DFT results

Sr2SnO4 in Pbam
functional: r²SCAN
electron mass (along c): 0.30 m_e
electron mass (along a): 0.43 m_e
electron mass (along b): 0.46 m_e

MgWO4 in C2/c
functional: HSE
calculated least direct gap: 5.32 eV
calculated band gap with spin-orbit coupling: 5.31 eV
calculated least direct gap with spin-orbit coupling: 5.31 eV
experimental value: MgWO4 (wolframite, P2/c): band gap 4.06 eV (direct, optical absorption); MgWO4 (wolframite, monoclinic, P2/c): band gap 4.06 eV